First-principles data

Task: estimate the r2SCAN result for TaPd6In (P4/mmm).
Answer: E_f -0.54 eV per atom

Task: estimate the r2SCAN result for La3Rh7As4 (C2/m).
Answer: E_f -0.93 eV per atom

Q: What does r2SCAN give for Hf2ZrAlN (Cmcm)?
A: The E_f is -1.06 eV per atom.

Q: What does r2SCAN give for BiSc4Te3 (I4/mmm)?
A: The E_f is -1.17 eV per atom.

Q: What does r2SCAN give for Rb2HfW3O12 (R-3m)?
A: The E_f is -2.60 eV per atom.

Q: What does r2SCAN give for Zr5CSb3 (P63/mcm)?
A: The E_f is -0.88 eV per atom.

Task: estimate the PBEsol result for Ti2GeN (P63/mmc).
Answer: E_f -1.35 eV per atom

In experiments on Ba2Si3O8 (P21/c), the formation enthalpy is -1000.2 kcal/mol (298 K).
Q: What does r2SCAN give for Ba2Si3O8 (dibarium trisilicate) (P21)?
A: The E_f is -3.20 eV per atom.

Task: estimate the r2SCAN result for Pt2AuIn4 (R-3m).
Answer: E_f -0.50 eV per atom

Q: What does r²SCANh give for LaCu18Sc17O36 (P-3m1)?
A: The E_f is -2.62 eV per atom.

Task: estimate the r²SCAN+U result for Ca2V3O9 (Cc).
Answer: E_f -2.79 eV per atom

Q: What does r2SCAN give for Ca24Ru5MoO36 (P-3)?
A: The E_f is -2.72 eV per atom.

Task: estimate the r²SCAN+rVV10 result for Y3PtO (Cmcm).
Answer: E_f -1.84 eV per atom

Q: What does r2SCAN give for Ac6PuO12 (R-3)?
A: The E_f is -3.52 eV per atom.

Q: What does r2SCAN give for Y2ZrO5 (P21/c)?
A: The E_f is -3.80 eV per atom.

Q: What does r2SCAN give for BaPdS2 (Cmcm)?
A: The E_f is -1.45 eV per atom.

Task: estimate the r2SCAN result for Pt3Au7 (C2/m).
Answer: E_f 0.04 eV per atom

Task: estimate the r2SCAN result for NaCl-type holmium antimonide.
Answer: E_f -1.37 eV per atom

Task: estimate the r2SCAN result for LaNiSi (I41md) (no spin).
Answer: E_f -0.73 eV per atom

Task: estimate the r2SCAN result for Gd8Ga7BO24 (P-1).
Answer: E_f -2.88 eV per atom

Task: estimate the r²SCAN+rVV10 result for Pt2SnSe3 (P-3m1).
Answer: E_f -0.43 eV per atom

Task: estimate the r2SCAN result for Nd5Ge3C (C2/m).
Answer: E_f -0.78 eV per atom

Q: What does r²SCANh give for ordered Mg0.125Zn0.875TiN2 (P1)?
A: The E_f is -1.15 eV per atom.

In the lab, ScAu2 (I4/mmm) shows a formation enthalpy of -250.2 kJ/mol, or -0.8644 eV/atom (high-temperature direct synthesis calorimetry).
Task: estimate the r²SCAN+rVV10 result for ScAu2 (I4/mmm).
Answer: E_f -0.87 eV per atom

Q: What does r2SCAN give for ordered BeSn0.5Si0.5As2 (I-4)?
A: The E_f is -0.26 eV per atom.

Task: estimate the PBEsol result for TaNb4C4 (I4/m).
Answer: E_f -0.65 eV per atom

Task: estimate the r2SCAN result for PtSnSi (F-43m).
Answer: E_f -0.29 eV per atom

Task: estimate the PBEsol result for BaCu6As2 (P4/mmm).
Answer: E_f -0.28 eV per atom

Task: estimate the r2SCAN result for PbZr3O7 (P21/m).
Answer: E_f -3.23 eV per atom

Q: What does r2SCAN give for CaRh2B2C (I4/mmm)?
A: The E_f is -0.46 eV per atom.

Q: What does r²SCAN+D4 give for α-mercurous molybdate?
A: The E_f is -1.40 eV per atom.

Q: What does r²SCAN+rVV10 give for YSb3Te6 (R-3m) (no spin)?
A: The E_f is -0.50 eV per atom.